Calculated properties

We ran DFT-PBE on Mn3RhN (space group Pm-3m) (at 6 GPa) and found that its average volume per atom is 10.5 Å^3/atom.

When rock salt cadmium sulfide is calculated with DFT-PBE, the Poisson's ratio (Voigt–Reuss–Hill average) is 0.298, the longitudinal wave velocity of the polycrystalline aggregate is 4.517 km/s, the v$_{t}$ (polycrystal) is 2.422 km/s and the θ$_{D}$ from elastic constants is 292.8 K. Measurements on CdS (P63mc) find a Poisson's ratio of 0.364 (isotropic average of measured elastic constants) and a longitudinal speed of sound of 4.5 km/s (300 K). Measurements on CdS (hexagonal, point group 6mm, P63mc) find a transverse speed of sound of 1800 m/s (single crystal, shear mode). Measurements on CdS (wurtzite, P63mc) find a Debye temperature of 219.32 K (from elastic constants).

When the vanadium ruthenium oxide VRuO$_{4}$ (space group Cmmm) is calculated with vdW-DF-cx, the DOS at E$_{F}$ is 0.607 states/eV per atom.

We ran DFT-PBE on RuBC (space group P6$_{3}$mc) and found that its average volume per atom is 8.7 Å^3/atom.

When the hafnium nickel germanide HfNiGe (space group F$\bar{4}$3m) ((001)-plane biaxial strain: -1%) is calculated with DFT-PBEsol, the E$_{strain}$ is 3.185 meV per atom and the mean in-plane stress (negative in compression) is -3.126 GPa.

We ran DFT (LDA) on trigonal Se (space group P3221) (+0.8% uniaxial strain along [11-20]) and found that its theoretical electronic band gap is 0.36 eV. In experiments on unstrained Se (grey (trigonal), P3121), the band gap is 1.8 eV.

We ran DFT (r2SCAN) on TaNbAsP (space group Imm2) and found that its unit-cell parameter a is 3.377 angstrom, its b is 3.403 angstrom, its unit-cell parameter c is 11.60 angstrom, its mass density is 9.460 g/cm^3, its mean NN distance is 2.555 angstrom and its shortest Nb nearest-neighbour distance is 2.565 angstrom.

When a sheet of arsenic (As) (-2% in-plane biaxial strain) is calculated with PBE+D3, the ionization potential is 4.04 eV.

When 4H-Ge (space group P63/mmc) (+1.8% shear strain between [1-100] and [11-20]) is calculated with Tersoff (force field) (remark: without LO-TO splitting), the ω$_{max}$(Γ) is 334 cm^-1. In the lab, unstrained Ge (diamond type, Fd-3m) shows a highest zone-centre phonon of 301 cm⁻¹ (Raman scattering).

We ran DFT-PBEsol on MgZnPI (space group P3m1) and found that its average volume per atom is 27.8 Å^3/atom.

We ran DFT-PBEsol on the magnesium mercury zinc telluride MgHgZn$_{2}$Te$_{4}$ (space group P$\bar{4}$m2) (uniaxial strain ∥ [100]: -2.25%, transverse dimensions constant) and found that its m$_{e}$* is 0.07 m0.

We ran DFT-PBE on In2GaAs3 (space group Imm2) (+2.25% shear strain between [001] and [100]) and found that its mean NN distance is 2.549 angstrom, its shortest In nearest-neighbour distance is 2.651 angstrom and its maximum distance from In to its first-shell neighbors is 2.677 angstrom.

We ran DFT-PBEsol on Zn5STe4 (space group R3m) and found that its m$_{e}$* is 0.11 m0.

When Mo4Te7S (space group Cm) (-3% biaxial strain in the (001) plane) is calculated with HSE06@PBE, the theoretical lowest direct band-gap energy E$_{dir}$ is 1.175 eV.

We ran PET-MAD-S 1.6 (machine-learned potential) on ilmenite-type ZnSnO3 (space group R-3) and found that its average volume per atom is 11.4 Å^3/atom.

We ran DFT-PBEsol on the mercury antimonide Hg$_{3}$Sb$_{2}$ (space group Pn$\bar{3}$m) and found that its electronic density of states near the Fermi level (within about 0.2 eV) is 0.444 states/eV per atom.

When PtIrNiAl intermetallic (space group R3m) is calculated with DFT-PBE, the electronic density of states near the Fermi level (within about 0.2 eV) is 0.991 states/eV per atom.

We ran DFT (r2SCAN) on Cu$_{2}$NiAg intermetallic (space group R3m) and found that its electronic density of states near the Fermi level (within about 0.2 eV) is 0.513 states/eV per atom and its Fermi-surface average of v$_{F}$ is 5.666 10⁵ m/s.

When potassium tetrafluoroargentate(II) (K$_{2}$AgF$_{4}$) (space group I4/mmm) is calculated with PET-MAD-S 1.6 (machine-learned potential), the arithmetic mean of the Voigt and Reuss shear moduli is 15.66 GPa, the isotropic Young's modulus in the Voigt–Reuss–Hill (VRH) scheme is 42.08 GPa, the elastic tensor component C$_{11}$ is 70.98 GPa, the elastic tensor component C$_{12}$ is 21.41 GPa, the elastic tensor component C$_{13}$ is 35.96 GPa and the elastic tensor component C$_{33}$ is 80.64 GPa.

We ran DFT-PBEsol on the molybdenum lead sulfide Mo$_{6}$PbS$_{8}$ (space group R$\bar{3}$) ((0001)-plane biaxial strain: +3%) and found that its ε$_{zz}$ (z normal to the (0001) plane) is -1.269 %.

When the indium gallium phosphide In$_{5}$GaP$_{6}$ (space group P$\bar{4}$m2) (under uniaxial strain of -1% in the [001] direction) is calculated with PET-OMat-S+D3(BJ) (machine-learned potential), the E$_{strain}$ is 0.464 meV per atom and the σ (uniaxial, tension positive) is -0.584 GPa.

We ran DFT-PBEsol on CdBe$_{4}$S$_{3}$Se$_{2}$ (space group R3m) and found that its lowest ω$_{opt}$(Γ) (< 0 if imaginary) is 46.76 cm^-1, its average electronic part of the relative permittivity is 5.975, its mean long-wavelength refractive index is 2.444 and its Δn (n$_{e}$ − n$_{o}$) is 0.090.

We ran DFT-PBE on Ga$_{2}$AsSb (space group P3m1) ((0001)-plane biaxial strain: +1%) and found that its average volume per atom is 27.3 Å^3/atom.

When the scandium lutetium oxide ScLuO$_{3}$ (space group P2$_{1}$/m) is calculated with DFT (LDA), the theoretical electronic band gap is 3.68 eV.

When silver iodide-IV ((001)-plane biaxial strain: +1.5%) is calculated with PBE+D3(BJ), the unit-cell parameter a is 4.457 angstrom, the unit-cell parameter c is 6.109 angstrom, the mass density is 6.425 g/cm^3, the mean NN distance is 2.893 angstrom, the shortest I nearest-neighbour distance is 2.893 angstrom and the maximum distance from I to its first-shell neighbors is 2.893 angstrom. When unstrained AgI (phase not stated) is measured, the density is 5.614 g/cm³ (specific gravity).

We ran DFT-PBE on the zirconium titanium silicide ZrTiSi$_{4}$ (space group F222) (+2.4% (001) biaxial strain, out-of-plane dimension fixed) (remark: doubtful) and found that its E$_{strain}$ is 15.53 meV per atom.

When CoAgAl$_{2}$ intermetallic (space group P4/mmm) (ferromagnetic (110) planes stacked antiferromagnetically) is calculated with DFT-PBEsol, the electronic density of states near the Fermi level (within about 0.4 eV) is 0.475 states/eV per atom, the largest atomic spin magnetic moment is 0.000 Bohr magnetons and the energy relative to the ferromagnetically initialized state is 21.29 meV per Co atom.

When V$_{6}$AlSiC$_{4}$ (space group P$\bar{6}$m2) is calculated with PET-OMat-S (machine-learned potential), the arithmetic mean of the Voigt and Reuss shear moduli is 141.9 GPa, the isotropic Young's modulus in the Voigt–Reuss–Hill (VRH) scheme is 343.9 GPa, the elastic tensor component C$_{11}$ is 361.7 GPa, the elastic tensor component C$_{12}$ is 81.90 GPa, the elastic tensor component C$_{13}$ is 134.1 GPa and the elastic tensor component C$_{33}$ is 370.4 GPa.

When Pt7Ni (space group P2/m) (-2% biaxial strain in the (001) plane) is calculated with DFT-PBEsol, the magnetization M is 0.18 μ_B/atom.

When the indium gallium aluminum antimonide In$_{2}$GaAlSb$_{4}$ (space group Cm) is calculated with PBE+D3, the theoretical electronic band gap is 0.00 eV.

When the calcium aluminum tantalum oxide Ca$_{2}$AlTaO$_{6}$ (space group P4/mmm) is calculated with DFT (LDA), the incompressibility is 202 GPa.

We ran DFT (r2SCAN) on the hafnium molybdenum chloride HfMoCl$_{6}$ (space group P312) (pressure: 3 GPa) and found that its theoretical electronic band gap is 0.00 eV.